Computed values

CoMgSi (Pnma) (metal: Mg, start: crystal) was studied in r²SCAN, where its onset voltage of reduction relative to magnesium equals 0.00 V, its Mg capacity of the first reduction step equals 0 mAh/g, its oxidation potential vs. Mg metal equals -0.02 V and its first-step Mg extraction capacity equals 482 mAh/g.
SrNaSb (P4/nmm) was studied in HSE, where its computed minimum direct band gap equals 1.56 eV.
CrFeBeO4 (Pnma) was studied in r²SCAN, where its magnetic moment per atom equals 0.29 μ_B/atom.
MnLiTe2 (Pnnm) was studied in r²SCAN, where its V/N equals 24.2 Å³ per atom.
Pr2O3 (C2/c) was studied in r²SCAN (remark: 4f moments left out), where its magnetic moment per atom equals 0.00 μ_B/atom.
Fe4Cs2O9 (P-3m1) was studied in r2SCAN+U, where its largest site-resolved magnetic moment equals 3.57 μ_B and its saturation magnetization equals 0.00 T.
GdCoAl3 (Pm-3m) was studied in r²SCAN, where its mass density equals 5.45 g/cm³, its energy above the convex hull of competing phases equals 225 meV/atom, its cohesive energy per atom equals 4.24 eV per atom and its electronic density of states at the Fermi level N(E_F) equals 0.33 per eV per atom.
CeCoP (P63/mmc) was studied in r²SCAN, where its B_0 equals 97 GPa.
Within r2SCAN+rVV10, InTeO3F (P21/c) is found to have a V/N of 13.9 Å³ per atom. Measurements on it find a volume of 14.35 Å³/atom (293 K, diffraction).
Within PBEsol+DMFT at 600 K with a fixed double counting, Ni5Co12Y2 (R3m) (double counting: fixed, kelvin: 600) is found to have a spectral weight on magnetic ions normalised to the total at the poorer edge of the DMFT energy gap, assigned 0 if there is no gap or a broad band sets it of 0.0 %.
Within GGA-PBE, TaScNiO5 (Cmc21) is found to have a V/N of 12.7 Å³ per atom.
Within r2SCAN+rVV10, IrSbTe (Pmn21) (no spin) is found to have a computed minimum direct band gap of 1.23 eV.
Within r²SCAN, L1₀-ordered AuAg is found to have a formation energy of -0.08 eV per atom. Experiment gives Ag0.5Au0.5 (alloy, Fm-3m) a formation enthalpy of -0.95 kcal/mol (solid solution).
Within r²SCAN, GeO2 (I-43m) is found to have a V/N of 20.0 Å³ per atom. Experimentally, GeO2 (P42/mnm) has a volume of 9.22 Å³/atom (diffraction).
Within r²SCAN, IrLu5Sb3 (P63/mcm) is found to have a V/N of 24.1 Å³ per atom.
PbCsIO6 (P312) was studied in an optimally tuned hybrid with spin-orbit coupling, where its computed energy gap equals 4.12 eV.